According to HSE, monoclinic LiAgZnGeS4 [Pc] has a calculated E_gap of 3.13 eV.
At the HSE level, NaPrO2 [I41/amd] (remark: 4f levels left out) shows a calculated E_gap of 4.86 eV.
According to HSE06+D3, Ag2HgSnTeS3 [Cm] has a formation enthalpy of -0.25 eV/atom.
At the r²SCAN level, tetragonal Ti4VN5 [I4/m] shows a modulus of rigidity of 197 GPa and a modulus of elasticity in tension of 481 GPa.
At the r²SCAN level, GaTi2GeTe2 [P-4m2] shows a magnetic moment per atom of 0.00 Bohr magnetons per atom.
According to HSE, orthorhombic Na2Ba2YB3N6 [Fmmm] has a magnetic moment per atom of 0.00 Bohr magnetons per atom.
According to r2SCAN+rVV10, monoclinic MnSb2S4(101) [C2/m] has a γ_surf of 0.37 J/m2.
At the HSE level, monoclinic Li2H4TeO6 [C2/m] shows a calculated smallest direct gap of 5.38 eV.
At the HSE level, rhombohedral La8YGa7O24 [R-3] shows a ρ_calc of 7.07 g/cm^3 and a decomposition energy ΔEd (compound minus competing phases) of 57 meV per atom.
According to r²SCAN, hexagonal TbNi4B(10-11) [P6/mmm] (spin-unpolarized) has a γ_surf of 2.16 J/m2.
At the GGA-PBEsol level, hexagonal Y5Ge3C(10-11) [P6_3/mcm] shows a γ_surf of 1.17 J/m2.
According to HSE, Cs2LiSbCl6 [Fm-3m] has a calculated E_gap of 3.74 eV.
According to r²SCAN, orthorhombic TaGa2 [Cmcm] has a calculated E_gap of 0.00 eV.
According to r²SCAN, the (10-11) surface of Li3Ga2N3 [P3m1] (remark: may be polar) has a γ_surf of 1.39 J/m2.
According to r²SCAN, the (311) surface of Ta3V3C [Fd-3m] has a γ_surf of 3.19 J/m2.
According to r2SCAN+rVV10, monoclinic CsRbMo3Tc3Sb3Se3 [P2_1/m] has a decomposition energy ΔEd (compound minus competing phases) of 46 meV per atom and a cohesive energy (E_coh) of 4.50 eV/atom.
At the r2SCAN+U+rVV10 level, TiO2-II [Pbcn] shows a cell volume per atom of 10.2 Å^3/atom. In experiments on TiO2 (P42/mnm), the volume is 10.41 Å³/atom (diffraction).
According to r2SCAN+rVV10, Cu3Ga4Se8 [Pm] has a magnetic moment per atom of 0.00 Bohr magnetons per atom.
At the r²SCAN level, triclinic H3P5O9(001) [P-1] shows a γ_surf of 0.01 J/m2.
According to r2SCAN+rVV10, monoclinic MgIn2SiP4 [Pc] has a modulus of rigidity of 35 GPa and a modulus of elasticity in tension of 90 GPa.
According to r²SCAN, Fe3Ga2Al [Imma] has a modulus of rigidity of 62 GPa and a modulus of elasticity in tension of 162 GPa.
According to r²SCAN, tetragonal ordered In0.25Al0.75P [I-42m] has a ρ_calc of 3.06 g/cm^3, a decomposition energy ΔEd (compound minus competing phases) of 4 meV per atom and a cohesive energy (E_coh) of 3.99 eV/atom.
According to vdW-DF-cx, rhombohedral Rb3Rh2I9 [R3m] has a magnetic moment per atom of 0.00 Bohr magnetons per atom.
At the r²SCAN level, BiCmV6O18 [P1] shows a cell volume per atom of 15.4 Å^3/atom.